We ran PBE on Au1 In1 S2 [P3m1] and found that its elastic constant C33 is 14.69 GPa and its elastic constant C44 is 3.46 GPa.

When S1 Sb2 Se1 Te1 [R3m] is calculated with PBE+D3(BJ), the elastic constant C33 is 49.01 GPa, the elastic constant C44 is 31.44 GPa and the Poisson's ratio (Hill average) is 0.240.

When Al2 La1 Lu1 O6 [P-3m1] is calculated with PBE, the elastic constant C33 is 258.7 GPa and the elastic constant C44 is 114.7 GPa.

We ran r²SCAN on Al1 As3 In2 [I-4m2] and found that its elastic constant C33 is 91.65 GPa, its elastic constant C44 is 43.34 GPa, its Poisson's ratio (Hill average) is 0.277, its Vickers hardness (empirical estimate) is 5.048 GPa, its longitudinal speed of sound in a polycrystal is 4.640 km/s and its transverse speed of sound in a polycrystal is 2.576 km/s.

When 4H-SnSe2 is calculated with PBE+D3(BJ), the elastic constant C33 is 30.82 GPa and the elastic constant C44 is 11.82 GPa.

When ordered Li3OCl0.5Br0.5 [P4/mmm] is calculated with PBEsol, the elastic constant C33 is 96.13 GPa, the elastic constant C44 is 46.55 GPa, the Poisson's ratio (Hill average) is 0.204, the longitudinal speed of sound in a polycrystal is 6.352 km/s, the transverse speed of sound in a polycrystal is 3.874 km/s and the elastic Debye temperature is 560.0 K.

We ran PBEsol on wurtzite ZnTe and found that its elastic constant C33 is 101.3 GPa, its elastic constant C44 is 19.66 GPa, its Poisson's ratio (Hill average) is 0.296, its longitudinal speed of sound in a polycrystal is 3.786 km/s, its transverse speed of sound in a polycrystal is 2.039 km/s and its elastic Debye temperature is 223.7 K. Experimentally, ZnTe (F-43m) has a Poisson's ratio of 0.3 (isotropic average of measured elastic constants) and a longitudinal speed of sound of 3.8 km/s (298 K). Experimentally, ZnTe (zincblende, F-43m) has a Debye temperature of 223 K (from elastic constants, low-temperature limit).

We ran optB88-vdW on Bi1 Li1 Mg1 [P4/nmm] and found that its elastic constant C33 is 55.30 GPa and its elastic constant C44 is 25.12 GPa.

When ordered In0.5GaAl0.5O3 [R3] is calculated with PBE, the elastic constant C33 is 297.6 GPa, the elastic constant C44 is 70.40 GPa, the Poisson's ratio (Hill average) is 0.307, the longitudinal speed of sound in a polycrystal is 7.069 km/s, the transverse speed of sound in a polycrystal is 3.728 km/s and the elastic Debye temperature is 566.5 K.

When Al1 P1 [R-3m] (on the lattice of GaP) is calculated with PBE, the elastic constant C33 is 182.1 GPa, the elastic constant C44 is 35.56 GPa, the Poisson's ratio (Hill average) is 0.273, the longitudinal speed of sound in a polycrystal is 7.779 km/s, the transverse speed of sound in a polycrystal is 4.348 km/s and the elastic Debye temperature is 522.2 K. In experiments on unstrained Al1 P1 (F-43m), the Debye temperature is 687 K (300 K).

We ran PBEsol on As2 Sc1 Y1 [P4/mmm] and found that its elastic constant C33 is 205.3 GPa and its elastic constant C44 is 38.89 GPa.

When CuPt-ordered Ga2PAs [R3m] is calculated with LDA, the elastic constant C33 is 168.2 GPa, the elastic constant C44 is 45.10 GPa, the Poisson's ratio (Hill average) is 0.241, the Vickers hardness (empirical estimate) is 7.685 GPa, the longitudinal speed of sound in a polycrystal is 5.535 km/s and the transverse speed of sound in a polycrystal is 3.234 km/s.

When ordered Cd0.5Zn0.5S [R3m] is calculated with PBE, the elastic constant C33 is 111.6 GPa, the elastic constant C44 is 20.15 GPa, the Poisson's ratio (Hill average) is 0.328, the longitudinal speed of sound in a polycrystal is 4.538 km/s, the transverse speed of sound in a polycrystal is 2.297 km/s and the elastic Debye temperature is 269.5 K.

We ran PBE on 3R-CuAlO2 and found that its elastic constant C33 is 528.2 GPa, its elastic constant C44 is 37.95 GPa, its Poisson's ratio (Hill average) is 0.297, its longitudinal speed of sound in a polycrystal is 7.422 km/s, its transverse speed of sound in a polycrystal is 3.990 km/s and its elastic Debye temperature is 610.3 K.

When As2 B1 Ga1 [P3m1] (on the lattice of GaBP2) is calculated with PBEsol, the elastic constant C33 is 369.1 GPa, the elastic constant C44 is 32.65 GPa, the Poisson's ratio (Hill average) is 0.358, the longitudinal speed of sound in a polycrystal is 6.022 km/s, the transverse speed of sound in a polycrystal is 2.832 km/s and the elastic Debye temperature is 380.1 K.

When Cd1 Ga2 O4 [I-4] is calculated with AM05, the elastic constant C33 is 62.59 GPa, the elastic constant C44 is 39.38 GPa, the Poisson's ratio (Hill average) is 0.341, the longitudinal speed of sound in a polycrystal is 4.430 km/s, the transverse speed of sound in a polycrystal is 2.178 km/s and the elastic Debye temperature is 298.8 K.